We ran DFT-LDA on Ba1 F4 Pb1 [P4/nmm, #129] (remark: doubtful: it includes the strain energy of another functional's geometry) and found that its formation energy is -3.24 eV/atom.

When Hf1 N2 Zr1 [P-6m2, #187] ((0001)-plane biaxial strain: +1.5%) is calculated with DFT (PBE), the lattice constant a is 3.220 Å, the lattice constant c is 16.32 Å, the density is 10.12 g/cm³, the mean distance to the nearest neighbour is 2.297 Å, the shortest distance from Zr to its first shell of neighbours is 2.304 Å and the longest distance from Zr to its first shell of neighbours is 2.321 Å.

When zirconium nitride [P63/mmc, #194] ((0001)-plane biaxial strain: -4.5%) is calculated with r2SCAN meta-GGA, the calculated band gap is 0.00 eV. In experiments on unstrained ZrN (phase not stated), the band gap is 0 eV (metallic, no gap).

When Hf1 O8 Ti2 V1 [P2, #3] is calculated with DFT (PBE) (remark: doubtful), the density of states within about 0.4 eV of the Fermi level is 0.261 states/eV per atom and the spin polarisation near the Fermi level is 92.84 %.

When FeSi [P213] (on the lattice of OsSi) is calculated with DFT (PBEsol), the mean distance to the nearest neighbour is 2.349 Å and the mean distance from the Fe site to its 4 nearest neighbours is 2.413 Å.

When B2NAs [Cmm2] (on the lattice of B2NP) is calculated with r2SCAN+D3(BJ), the mean distance to the nearest neighbour is 1.542 Å and the mean distance from the As site to its 3 nearest neighbours is 1.834 Å.

When Co4 Nb1 Ta1 [P-3m1, #164] ((0001)-plane biaxial strain: -2%) is calculated with DFT (PBE), the volume is 12.4 Å³/atom.

We ran DFT (PBEsol) on Cu2 In2 S3 Se1 [C2, #5] (ε_biax = -1.5% in the (001) plane, all other strains zero) and found that its energy relative to the unstrained cell is 5.431 meV/atom and its mean in-plane stress, positive in tension is -2.611 GPa.

We ran DFT (PBE) on Li2 Te2 V1 [P-4m2, #115] and found that its density of states within about 0.2 eV of the Fermi level is 0.494 states/eV per atom, its spin polarisation near the Fermi level is 99.99 % and its largest spin moment on one atom is 2.567 μB.

When Cd2 Pb2 Sn1 Te5 [R3m, #160] ((0001)-plane biaxial strain: +1.5%) is calculated with r2SCAN meta-GGA, the strain normal to the (0001) plane is -1.465 %.

We ran r2SCAN+D3(BJ) on HgSnSe3 [P3m1] (+3.6% uniaxial strain along [11-20]) and found that its calculated band gap is 0.00 eV.

When O4 Ti1 W1 [P21/c, #14] (+1% axial strain in the [100] direction) is calculated with PET-OMat-S (machine-learned potential), the energy relative to the unstrained cell is 0.435 meV/atom and the uniaxial stress, positive in tension is 1.444 GPa.

When Cd1 Hg1 Te2 [P3m1, #156] (P3m1 site ordering, fraction of unlike pairs = 12%) is calculated with Stillinger-Weber (force field), the energy relative to the P3m1 order with 38% unlike pairs is 0.002 meV/atom.

When hafnium silicate [C2, #5] is calculated with DFT (PBE), the volume is 23.3 Å³/atom. Experimentally, HfSiO4 (I41/amd) has a volume of 10.73 Å³/atom (diffraction).

When Ge1 Si2 Sn1 [Cm, #8] ((001)-plane biaxial strain: -0.5%) is calculated with DFT (PBEsol), the longest distance from Ge to its first shell of neighbours is 2.643 Å and the strain normal to the (001) plane is 0.204 %.

We ran DFT-LDA on Cs1 F3 Mo1 [Pm-3m, #221] and found that its density of states within about 0.2 eV of the Fermi level is 1.033 states/eV per atom.